Simulation summary

InP, [111] axis strained uniaxially by -1%; PBE+D3(BJ); harmonic mean of the directional hole effective masses: 0.114 m_e; strain energy Es: 0.832 meV/atom; uniaxial tensile stress (negative in compression): -1.031 GPa; vs expt.: unstrained InP (F-43m): hole mass 0.42 m_e (density-of-states)
CsCl-type HgLi, [110] axis strained uniaxially by +1.5%; DFT (PBE); volume per atom: 17.4 Å3/atom; vs expt.: unstrained HgLi (Pm-3m): volume 17.76 Å³/atom (diffraction)
AgCoO2 [R-3m], on the lattice of NaCoO2; DFT-LDA; elastic stiffness constant C33: 370.5 GPa; elastic stiffness constant C44: 8.79 GPa; ν_VRH: 0.457
SnGe2Si5 [P3m1], at 6 GPa; GFN1-xTB (tight binding); mean density of states in a window of roughly ±0.2 eV centred on EF: 0.127 states/eV per atom
hexagonal CdS, (10-10) biaxial strain, ε = +2%; SevenNet-l3i5+D3(BJ) (machine-learned potential) (remark: without LO-TO splitting); highest Γ-point phonon frequency: 281 cm⁻¹; vs expt.: CdS (F-43m): highest zone-centre phonon 246 cm⁻¹ (film, 4.1 nm, 100 K, in situ resonant Raman)
tetragonal Al₃Cu [No. 123]; r2SCAN meta-GGA; mass density: 4.112 g cm⁻³; nearest-neighbor distance averaged over all atoms: 2.640 Å; unit-cell edge length a: 2.769 Å; c lattice constant: 7.609 Å; average nearest-neighbor distance at the 12-coordinate Cu site: 2.654 Å
cubic HfSrO₃ [No. 221], lattice parameters set to SrMoO₃ values; DFT (PBE); θD from the mean sound velocity: 562.3 K; vs expt.: unstrained HfSrO3 (orthorhombic perovskite, Pnma): Debye temperature 490 K (ceramic, from elastic constants, 91% dense, ultrasonic pulse-echo)
tetragonal ordered Sc₀.₅Ga₀.₅N [No. 115], [100] axis strained uniaxially by +3%; GLLB-SC; CBM effective mass: 0.30 m_e
Au2Ag [P63/mmc]; DFT (PBE); mean density of states in a window of roughly ±0.2 eV centred on EF: 0.261 states/eV per atom
TaNbV3Mn [R3m]; MACE-MPA-0 (machine-learned potential) (remark: without LO-TO splitting); highest Γ-point phonon frequency: 246 cm⁻¹
monoclinic ordered W₀.₇₅Mo₀.₂₅Se₀.₅Te₁.₅ [No. 6]; rev-vdW-DF2; mean density of states in a window of roughly ±0.4 eV centred on EF: 0.287 states/eV per atom
hexagonal ordered Si₀.₂₅Ge₀.₇₅ [No. 187]; DFT-LDA; volume per atom: 21.2 Å3/atom